C7H8O3 (P-1): calculated and measured properties

Volume: calculated: r2SCAN+rVV10 8.61 Å³/atom | experiment: 9.56 Å³/atom (293 K, diffraction)